{"compound": "VNbO5", "space_group": "Ama2", "system": "+3.6% biaxial strain in the (001) plane, other dimensions held", "method": "DFT (PBEsol)", "total (electronic + ionic) dielectric constant": 16}
{"compound": "Pb3GeS3Se", "space_group": "R3m", "method": "HSE06 hybrid DFT", "calculated min. direct gap [eV]": 0.782}
{"compound": "Ag2SrS2", "space_group": "P-3m1", "method": "DFT-LDA", "bulk modulus K [GPa]": 75}
{"compound": "PbSi7", "space_group": "Cmm2", "method": "DFT (PBEsol)", "bulk modulus K [GPa]": 72}
{"compound": "Ga2Pd4ZrSc", "space_group": "P-6m2", "method": "DFT (PBEsol)", "bulk modulus K [GPa]": 150}
{"compound": "V2CuLiMg2O8", "space_group": "Amm2", "method": "PET-MAD-S 1.6 (machine-learned potential)", "transverse wave speed cT in a polycrystalline solid [km s⁻¹]": 3.888, "Debye temperature ΘD from the average sound velocity [K]": 582.8}
{"compound": "Ag4PdY", "space_group": "F-43m", "system": "on the lattice of CaPdAg4", "method": "r2SCAN meta-GGA", "mean nearest-neighbour distance [Å]": 2.880, "mean distance d_avg of the 16 nearest atoms from the Y site [Å]": 3.239}
{"compound": "Ga6AlP3Bi4", "space_group": "R3m", "method": "DFT (PBEsol)", "cell volume per atom [A^3/atom]": 26}
{"compound": "ScSrTe3", "space_group": "C2/m", "method": "r2SCAN meta-GGA", "remark": "doubtful", "direction-averaged hole mass mh (harmonic mean) [mₑ]": 0.548}
{"compound": "Pb2SeS3", "space_group": "Fmm2", "method": "PET-MAD-S 1.6 (machine-learned potential)", "bulk modulus K [GPa]": 50}
{"compound": "ordered ZnS0.8Te0.2", "space_group": "Imm2", "method": "TASK", "electron effective mass m* [mₑ]": 0.23}
{"compound": "AgPdSc", "space_group": "Cmcm", "system": "on the lattice of ScPdZn", "method": "SCAN", "DOS near EF (about ±0.2 eV) [states/eV per atom]": 0.517}
{"compound": "Al2Mg6N", "space_group": "Fm-3m", "method": "DFT (PBEsol)", "cell volume per atom [A^3/atom]": 18}
{"compound": "Cd2Rb3Cl7", "space_group": "I4/mmm", "method": "vdW-DF2", "lowest zone-centre optic mode frequency (negative when imaginary) [cm⁻¹]": 26.39}
{"compound": "Cu4Ru", "space_group": "I4/mmm", "method": "optB88-vdW", "remark": "doubtful: it includes the strain energy of another functional's geometry", "formation energy per atom [eV atom⁻¹]": 0.2}
{"compound": "tetragonal hafnia", "experimental value": "HfO2 (monoclinic, P21/c): smallest direct gap = 5.61 eV (powder, 300 K, diffuse reflectance)", "method": "HSE06 hybrid DFT", "calculated min. direct gap [eV]": 6.465}